Simulation summary

## YZrNO₂ (I2₁2₁2₁, no. 24), P = 8 GPa
DFT-HSE06 results
mean atomic volume: 12.7 Å3/atom

## MnTcF₆ (Fm3̄m, no. 225), magnetic ordering: ferromagnetic
DFT-PBEsol results
VRH Poisson's ratio: 0.345
longitudinal sound speed in the polycrystalline material: 5.857 km s⁻¹
transverse wave speed c_T in a polycrystalline solid: 2.845 km s⁻¹
Debye temperature from elastic constants: 378.0 K

## Sc2Ti2O7 (Fd-3m)
DFT-r2SCAN results
unit-cell edge length a: 9.818 Å
calculated density: 4.178 g cm⁻³
average nearest-neighbour interatomic distance: 1.987 Å

## Nb₂MoReTe₈ (P3m1, no. 156)
r²SCAN+rVV10 results
ΔH_f: -0.30 eV atom⁻¹

## TiFe2Al (P4/mmm), -0.75% biaxial strain in the (100) plane
PBEsol+SOC results
electronic density of states near the Fermi level (within about 0.2 eV): 1.131 states/eV per atom
maximum local spin moment: 0.327 μB
highest atom-resolved orbital moment m_L in absolute value: 0.025 μB

## Ti₆SnBi₂ (P6̄2m, no. 189), in the Zr₆SnBi₂ lattice
DFT-r2SCAN results
average nearest-neighbour interatomic distance: 2.879 Å
average distance from the Ti site to its first coordination shell: 3.171 Å

## C7H6Cl4N2O2 (Cc)
PET-OMat-S+D3(BJ) (machine-learned potential) results
mean atomic volume: 13.2 Å3/atom
expt.: volume 13.28 Å³/atom (295 K, diffraction)

## ZrPtGe (Pnma)
DFT-PBEsol results
Debye temperature from elastic constants: 361.2 K